DFT results

Crystal & Symmetry & Case & Functional & Remark & Result & observed \\
\hline
halite-type ZnS with calcium replacing 25% of the host cations & - & fully relaxed, single Zn36Ca12S48 SQS & r2SCAN+rVV10 & not checked against measurements & a 5.305 Å & - \\
rock salt-type ZnO:Li,Al (25% Li, 25% Al, relative to all cations) & - & fully relaxed, single Zn24Li12Al12O48 SQS & DFT (PBEsol) & not checked against measurements & a 4.156 Å & - \\
a (111) superlattice of perovskite SrTiO3 and BaZrO3 & - & 1 and 1 cation planes in turn, stress-free, space group P1, pseudocubic axes a ≤ b ≤ c & DFT-LDA & not checked against measurements; its symmetry isn't settled & lattice constant a 3.990 Å; lattice parameter b 3.990 Å; unit cell parameter c 4.028 Å; V/Z 64.11 Å³; average bond angle at anions shared by neighboring octahedra 170.3 ° & - \\
AlN:Dy (25 cat%), layered hexagonal structure with the layers fixed flat & - & fully relaxed, single Al36Dy12N48 SQS & r2SCAN meta-GGA & not checked against measurements & a 3.458 Å; c lattice parameter 4.503 Å & - \\
Cd-doped wurtzite ZnO with Cd on 8.33% of cation sites & - & (0001) film, -2% epitaxial strain, one Zn44Cd4O48 SQS supercell & DFT-LDA & not checked against measurements & a 3.153 Å; c lattice parameter 5.300 Å & - \\
Mg-Si co-doped h-BN-like AlN (16.7% Mg, 16.7% Si of cation sites), constrained to be planar & - & wz (0001) in-plane lattice, ε_∥ = -2%, 1 SQS, Al32Mg8Si8N48 & r2SCAN meta-GGA & not checked against measurements & a 3.058 Å; c lattice parameter 4.752 Å & - \\
Al,P-codoped polar orthorhombic Hf0.5Zr0.5O2 (Pca2₁) with 3.12% Al and 3.12% P on the cation sites & - & fully relaxed, single Hf15Zr15AlPO64 SQS & r2SCAN meta-GGA & not checked against measurements & a 5.297 Å; lattice constant b 5.051 Å; c lattice parameter 5.068 Å & - \\
rock salt AlN with Sr on 4.17% of the cation sites and Si on 4.17% of the cation sites & - & stress-free, one quasi-random Al44Sr2Si2N48 cell & DFT-LDA & not checked against measurements & a 4.068 Å & - \\
(Ti, C)-codoped AlN in the layered hexagonal structure (buckling fixed at zero, 8.33% cation and 8.33% anion substitution, respectively) & - & fully relaxed, single Al44Ti4C4N44 SQS & DFT-LDA & not checked against measurements & a 3.301 Å; c lattice parameter 4.131 Å & - \\
Li-Al co-doped h-BN-like ZnO (4.17% Li, 4.17% Al of cation sites), constrained to be planar & - & fully relaxed, single Zn44Li2Al2O48 SQS & r2SCAN+rVV10 & not checked against measurements & a 3.400 Å; c lattice parameter 4.421 Å & - \\
Li-Ti co-doped h-BN-like GaN (12.5% Li, 25% Ti of cation sites), constrained to be planar & - & fully relaxed, single Ga30Ti12Li6N48 SQS & r2SCAN meta-GGA & not checked against measurements & a 3.371 Å; c lattice parameter 4.505 Å & - \\
zinc blende GaN co-doped with 25% Be and 25% Hf on the cation sites & - & fully relaxed, single Ga24Be12Hf12N48 SQS & DFT (PBEsol) & not checked against measurements & a 4.485 Å & - \\
Be-Sn co-doped h-BN-like AlN (16.7% Be, 16.7% Sn of cation sites), constrained to be planar & - & fully relaxed, single Al32Be8Sn8N48 SQS & r2SCAN+rVV10 & not checked against measurements & a 3.272 Å; c lattice parameter 4.433 Å & - \\
boron arsenide & F-43m & held under 4 GPa hydrostatic compression & r2SCAN meta-GGA & - & lattice constant a 4.743 Å & BAs (F-43m) at ambient pressure: a = 4.78 Å (powder X-ray diffraction) \\
layered hexagonal (held flat) AlN with Li on 2.08% of the cation sites and Ti on 4.17% of the cation sites & - & stress-free, one quasi-random Al45Ti2LiN48 cell & r2SCAN+rVV10 & not checked against measurements & a 3.299 Å; c lattice parameter 4.144 Å & - \\
rock salt-type AlN:In,Gd (12.5% In, 12.5% Gd, relative to all cations) & - & fully relaxed, single Al36In6Gd6N48 SQS & DFT (PBEsol) & not checked against measurements & a 4.292 Å & - \\